GFN1-xTB (tight binding) predicts that zincblende GaP has a volume of 22.5 Å³ per atom. When GaP (F-43m) is measured, the volume is 20.24 Å³/atom (diffraction).